DFT results

## Pb5 S4 Se1 [No. 87], (001) surface, film 11.9 angstroms in thickness
HSE12 results
theoretical minimum direct energy gap: 2.429 eV

## O6 Sr1 V2 [No. 12], (110) surface, film 13.4 angstroms in thickness
HSE06 hybrid DFT results
remark: doubtful: the cells may differ in a second way, such as a distortion that only some of them made, so their differences needn't come from the stated change
theoretical minimum direct energy gap: 3.881 eV

## Ca2 Hf1 O4 [No. 55], (100) surface, film 11.4 angstroms in thickness
HISS results
theoretical minimum direct energy gap: 4.382 eV

## Al1 As3 Ga2 [No. 157], (10-10) surface, film 6.0 angstroms in thickness
HSE06 hybrid DFT results
theoretical minimum direct energy gap: 1.968 eV

## Ca3 N2 [No. 12]
GW (G0W0 from r2SCAN) results
theoretical minimum direct energy gap: 2.205 eV
lab value: Ca3 N2 (α, anti-bixbyite, Ia-3): band gap 1.55 eV

## Pt1 S3 Se1 Sn1 [No. 8], 2D slab, 1 monolayer
HSE06+D3(BJ) results
theoretical minimum direct energy gap: 2.459 eV

## Ag1 Lu1 Te2 [No. 113], (100) surface, film 6.9 angstroms in thickness
DFT (PBEsol) results
theoretical minimum direct energy gap: 1.296 eV

## Cd3 Cl2 O2 [No. 14], (001) surface, film 8.9 angstroms in thickness
r2SCAN meta-GGA results
theoretical minimum direct energy gap: 2.184 eV

## Br3 Cs1 Sr1 [No. 148]
HSE06 hybrid DFT results
theoretical minimum direct energy gap: 5.718 eV

## K4CdBi2 [R-3m]
DFT (PBEsol) results
theoretical minimum direct energy gap: 0.458 eV

## Bi2 Cl9 Cs3 [No. 150]
MS0 results
theoretical minimum direct energy gap: 3.333 eV
lab value: Bi2 Cl9 Cs3 (Pnma): smallest direct gap 4.42 eV (295 K, continuum onset)

## Hf1 Nb2 O8 Ti1 [No. 35], (010) surface, film 10.1 angstroms in thickness
HSE06 hybrid DFT results
theoretical minimum direct energy gap: 0.386 eV
maximum atom-resolved spin moment: 0.684 μB

## Ag2 Se3 Si1 [No. 14], (010) surface, film 6.9 angstroms in thickness
HSE06 hybrid DFT results
theoretical minimum direct energy gap: 2.362 eV

## Cu1 In1 S2 [No. 62], (100) surface, film 6.4 angstroms in thickness
PBEsol+D3 results
theoretical minimum direct energy gap: 1.311 eV
lab value: bulk Cu1 In1 S2 (I-42d): band gap 1.5 eV (optical absorption and thermoreflectance)

## Bi1 Sc1 Te3 [No. 160]
DFT-LDA results
theoretical minimum direct energy gap: 0.505 eV

## SrSiAs2 [I-42d], (110) surface, 10.1 Å film
N12-SX results
theoretical minimum direct energy gap: 2.078 eV

## Hf1 Ni1 Si1 [No. 166]
HSE12s results
theoretical minimum direct energy gap: 0.251 eV

## Pb3 S1 Se2 [No. 11]
HSE06 hybrid DFT results
theoretical minimum direct energy gap: 0.829 eV

## AgF3 [Pnma], (100) surface, 8.6 Å film
HSE06 hybrid DFT results
remark: doubtful
theoretical minimum direct energy gap: 0.553 eV

## B1 Hf3 Se3 [No. 11], (010) surface, film 7.1 angstroms in thickness
HSE06 hybrid DFT results
remark: doubtful
theoretical minimum direct energy gap: 0.500 eV

## O4 Ti1 Zr1 [No. 13], (010) surface, film 10.2 angstroms in thickness
LAK results
theoretical minimum direct energy gap: 3.868 eV
lab value: bulk O4 Ti1 Zr1 (alloy, Pbcn): band gap 3.65 eV (diffuse reflectance at room temperature)

## Ca2 O4 Si1 [No. 15], (001) surface, film 14.9 angstroms in thickness
HSE06 hybrid DFT results
theoretical minimum direct energy gap: 5.555 eV

## Co1 Cs3 H6 [No. 225]
HSE06 hybrid DFT results
theoretical minimum direct energy gap: 4.112 eV

## Hf3 S2 Se2 Te2 [No. 5], 2D slab, 2-layer stack
r2SCAN+D3(BJ) results
theoretical minimum direct energy gap: 1.264 eV